First-principles data

| crystal | space group | system | theory | remark | result | measured |
|---|---|---|---|---|---|---|
| MoSSe | P-6m2 | - | PBE+D3(BJ) | - | a-axis lattice constant 3.209 Å; lattice constant c 12.38 Å | - |
| SiGe₃C₂O₄ | C2 | - | PBE+D3(BJ) | - | mass per unit volume 4.700 g/cm^3; mean nearest-neighbour (NN) spacing 1.785 Å; a-axis lattice constant 4.365 Å; b lattice parameter 12.39 Å; lattice constant c 4.365 Å; angle between the a and c axes of the conventional cell 90.14 deg | - |
| cubic ZrC | - | - | PBE | - | mean density of states in a window of roughly ±0.2 eV centred on EF 0.151 states/eV per atom; average Fermi velocity 5.640 10⁵ m/s | - |
| MgTe(10-10) surface | P6₃mc | 4.0 Å film | PBE0@PBE | - | ionization potential 6.71 eV | - |
| rhombohedral GeTe(11-20) surface | - | 4.2 Å film | LAK | - | electron affinity (EA) 4.03 eV | GeTe (R3m): electron affinity 4.2 eV (2e+20 carriers per cm³, from Al-Al2O3-GeTe junction, tunnelling) |
| LuScNi₂Sb₂ | R3m | neutral Lu vacancy defect, 24-atom cell, from the pure elements | r2SCAN | - | formation energy 4.02 eV | - |
| galena (PbS) | Fm-3m | (001) slab, 14.8 Å film | PW91 | - | calculated band gap 0.75 eV | bulk PbS (Fm-3m): band gap 0.41 eV (powder, diffuse reflectance) |
| WPCl | - | neutral W antisite on the P site in a sheet, 36-atom cell, from the pure elements | PET-OMat-S (machine-learned potential) | - | formation energy 2.69 eV | - |
| wilkmanite (Ni₃Se₄) | - | (001) slab, 10.5 Å film | PBEsol | - | surface formation energy 1.03 J/m2 | - |
| ordered GaP₀.₅As₀.₅ | C2 | neutral As vacancy defect (site 3 of 3), 36-atom cell, from the pure elements | PBE | - | formation energy 3.11 eV | - |
| Ti₂WSi₆ | - | film with its surfaces parallel to the (100) planes, about 8 Å thick ({001} on the underlying tetragonal axes) | PBEsol | - | work function 4.24 eV | - |
| ordered Pb₂Si₀.₅Ge₀.₅(101) surface | P4/mmm | 8.3 Å film | PBE | - | work function 3.70 eV | - |
| Al₄TeSeS₂ | - | free-standing 2D crystal | r2SCAN | doubtful | ionization potential 5.64 eV | - |
| Hf₂ZrSTe₄Se | Cm | - | r2SCAN+D3(BJ) | - | E_f -1.23 eV per atom | - |
| SbPO4 | P21/m | sheet, 2 layers | PBEsol+D3(BJ) | - | ionization potential 6.21 eV | - |
| ZrPbPBr | Pmn21 | sheet, 2 layers | optB88-vdW | - | mean density of states in a window of roughly ±0.2 eV centred on EF 0.427 states/eV per atom | - |
| Ru₄RhCoAl₆ | P4mm | Ga substitutional on Al (next to 6 Al, 2 Co, 2 Rh and 4 Ru), 16.7% Ga | PBE | doubtful | mean density of states in a window of roughly ±0.4 eV centred on EF 0.540 states/eV per atom | - |
| LaYO₃ | C2/m | neutral Y antisite on the La site, 30-atom cell | HSE06@PBE | - | calculated largest energy gap near the Fermi level 5.628 eV; calculated ε(lowest unoccupied) − ε(highest occupied) 5.628 eV | - |
| SrCa | P4/mmm | neutral Ca vacancy, 32-atom cell | r2SCAN | - | mean density of states in a window of roughly ±0.4 eV centred on EF 1.188 states/eV per atom | - |
| Ti₅Al₂C₃ | R-3m | - | LDA | - | mean density of states in a window of roughly ±0.4 eV centred on EF 0.347 states/eV per atom | - |
| InAu₂Bi | P-6m2 | Ag substitutional on In, 25% Ag | optB88-vdW | - | mean density of states in a window of roughly ±0.4 eV centred on EF 0.383 states/eV per atom | - |
| CoNi₃Ag₄Cu₈ | P3m1 | - | EAM (force field) | - | bulk modulus B0 121 GPa | - |
| NaLiCl2 | P4/mmm | - | SCAN | doubtful: the cell and its end members may not have kept one structure | energy relative to the composition-weighted average of NaCl and LiCl in their Fm-3m forms 32.78 meV atom⁻¹ | - |
| Ba₂AgSb(110) surface | Fm-3m | 5.8 Å film | SevenNet-0 (machine-learned potential) | - | surface formation energy 0.25 J/m2 | - |
| K3Au3Sb2 | R-3m | - | PET-MAD-S 1.6 (machine-learned potential) | - | mean atomic volume 30.6 Å3/atom | volume 29.83 Å³/atom (diffraction) |
| Cd4Te3Se | P-43m | P substituting for Se, 1 in 4 | MACE-MPA-0 (machine-learned potential) | - | ΔE_sub 1.09 eV | - |
| LiBiSb7InTe14 | Pm | - | PBE+D3(BJ) | - | mean atomic volume 30.7 Å3/atom | - |
| SnBiSbTe4 | - | neutral Te-on-Bi antisite in a sheet, 28-atom cell | LDA | doubtful: the moment doesn't fit the electron count, so bands are partly filled on this k-mesh | net spin magnetisation per cell 0.539 μ_B; largest local magnetic moment (spin contribution) 0.088 μ_B | - |
| brucite-type H₂CdO₂ | - | Al substitutional on Cd, under +1% of biaxial strain in the (0001) plane (on the ordered crystal's own axes), 1 in 6 | rev-vdW-DF2 | - | ΔE_sub -3.07 eV | - |
| MnFeCo₂P₂ | Pmn2₁ | - | r2SCAN | doubtful: it includes the strain energy of another functional's geometry | energy relative to the composition-weighted average of MnCoP and FeCoP in their Pnma forms 4.765 meV atom⁻¹ | - |
| AgIn5S8 | F-43m | Zn substituting for In (6-fold site), 10% Zn | PBEsol | - | a-axis lattice constant 10.74 Å; mean dopant-site bond length (CN = 6) 2.519 Å; atomic volume change ΔΩ/Ω0 -1.942 % | - |
| MgAg₆Cl₈ | Fm-3m | neutral Cl self-interstitial, 30-atom cell | PBEsol | - | maximum atomic displacement in the host lattice 2.216 Å | - |